Within r²SCAN, orthorhombic diiron carbide in Pnnm, No. 58 is found to have a volume of 9 Å³ per atom.
Within r²SCAN, Re2Fe7 in C2/m is found to have a volume of 12 Å³ per atom.
Within r²SCAN, BaNi2Si2 in Cmcm is found to have a volume of 20 Å³ per atom. Experiment gives BaNi2Si2 (Cmcm) a volume of 19.70 Å³/atom (diffraction).
Within GGA-PBEsol, Cu2ZrSn in P63/mmc is found to have a volume of 16 Å³ per atom.
In3AlO6 in R-3 was studied in r²SCAN, where its volume equals 12 Å³ per atom.
Within GGA-PBEsol, hexagonal GaOsCr4C2 in P-6m2, No. 187 is found to have a volume of 11 Å³ per atom.
Gd5Te7 in C2/m was studied in r²SCAN, where its volume equals 35 Å³ per atom.
rhombohedral BaCs2P2O7 in R-3m, No. 166 (NSP calculation) was studied in r²SCAN, where its volume equals 20 Å³ per atom. In the lab, BaCs2P2O7 (P21/c) shows a volume of 18.54 Å³/atom (296 K, diffraction).
Within r²SCAN+rVV10, monoclinic ScBiO4 in P2/c, No. 13 is found to have a volume of 13 Å³ per atom.
AuAsSe in Pnma was studied in r²SCAN+rVV10, where its volume equals 25 Å³ per atom.
IrFeCa2O6 double perovskite was studied in r²SCAN, where its volume equals 11 Å³ per atom.
orthorhombic NbZrC in Pnma, No. 62 was studied in r²SCAN, where its volume equals 16 Å³ per atom.
Sc32PtSb31 in Im-3m (no spin) was studied in r²SCAN, where its volume equals 24 Å³ per atom.
rhombohedral RhNb4 in R-3m, No. 166 was studied in r²SCAN, where its volume equals 17 Å³ per atom.
tetragonal BiIn2Se in I4_1/amd, No. 141 was studied in r²SCAN+rVV10, where its volume equals 27 Å³ per atom.
orthorhombic GaHo3O6 in Cmc2_1, No. 36 was studied in HSE06, where its volume equals 13 Å³ per atom. As measured, it has a volume of 13.25 Å³/atom (diffraction).
Within HSE06, orthorhombic GeSb2O5 in Cmc2_1, No. 36 is found to have a volume of 15 Å³ per atom.
Within HSE06, orthorhombic BaP10 in Cmc2_1, No. 36 is found to have a volume of 23 Å³ per atom.
Within r²SCAN, CaNi2Si2 in I4/mmm is found to have a volume of 15 Å³ per atom.
orthorhombic Ag2BaTe2 in Pnma, No. 62 was studied in r²SCAN+rVV10, where its volume equals 30 Å³ per atom.
Within r²SCAN, orthorhombic RuTiO4 in Cmmm, No. 65 is found to have a volume of 11 Å³ per atom.
rhombohedral TiZn8Mg18O27 in R-3m, No. 166 was studied in r²SCANh, where its volume equals 9 Å³ per atom.
Within r²SCAN+rVV10, tetragonal Ti4SrRa3O12 in I4mm, No. 107 is found to have a volume of 13 Å³ per atom.
4H-SnS2 in P63mc was studied in vdW-DF-cx, where its volume equals 23 Å³ per atom.